{"compound": "wurtzite ZnTe", "space_group": "P63mc", "system": "-0.8% biaxial strain in the (10-10) plane", "method": "HSE06 hybrid DFT", "volume [Å³ per atom]": 28.7, "expt.": "unstrained ZnTe (P63mc): volume = 27.59 Å³/atom (diffraction)"}
{"compound": "Zn2OCl2", "space_group": "Fddd", "method": "DFT (PBEsol)", "volume [Å³ per atom]": 16.6}
{"compound": "Y₂TiNb₃Ge₄ (yttrium titanium niobium germanide)", "space_group": "C222", "method": "r2SCAN meta-GGA", "remark": "doubtful: the k-mesh, or the interpolation on it, may be too coarse", "density of states N(E) averaged over approximately E_F ± 0.2 eV [states/eV per atom]": 0.329}
{"compound": "C₂N₄O₄S₃", "space_group": "C2/c", "system": "at 3 GPa", "method": "SCAN+rVV10", "computed smallest valence-to-conduction band gap at the same k-point [eV]": 1.681}
{"compound": "RbMnVF6", "space_group": "P312", "system": "on the lattice of KMnVF6", "method": "DFT (PBEsol)", "total magnetic moment per atom [μB/atom]": 0.78}
{"compound": "SrCu₃ intermetallic", "space_group": "R3̄m", "method": "PET-OMat-S (machine-learned potential)", "E_f [eV/atom]": -0.08}
{"compound": "PbZn₂S₃ (lead zinc sulfide)", "space_group": "P3m1", "method": "MACE-MPA-0 (machine-learned potential)", "elastic modulus C11 [GPa]": 69.70, "elastic modulus C12 [GPa]": 40.80, "elastic modulus C13 [GPa]": 24.83, "elastic modulus C33 [GPa]": 96.48, "elastic modulus C44 [GPa]": -19.32}
{"compound": "ZrSn₂Se₆ (zirconium tin selenide)", "space_group": "P3̄1c", "method": "rev-vdW-DF2", "E_f [eV/atom]": -0.61}
{"compound": "In₆Al₂Sb₃As₅", "space_group": "R3m", "method": "PET-OMat-S (machine-learned potential)", "E_f [eV/atom]": -0.19}
{"compound": "TiVS₄ (titanium vanadium sulfide)", "space_group": "P3̄m1", "method": "r²SCAN+D3(BJ)-ATM", "total magnetic moment per atom [μB/atom]": 0.17}
{"compound": "SnPtSe₄ (tin platinum selenide)", "space_group": "C2/m", "method": "HSE06 hybrid DFT", "computed smallest valence-to-conduction band gap at the same k-point [eV]": 1.625, "median energy of optical transitions [eV]": 3.701}
{"compound": "Sr6Pt2Au", "space_group": "P-31m", "system": "-1.2% biaxial strain in the (0001) plane", "method": "DFT (PBEsol)", "remark": "doubtful: the k-mesh, or the interpolation on it, may be too coarse", "density of states N(E) averaged over approximately E_F ± 0.2 eV [states/eV per atom]": 0.496}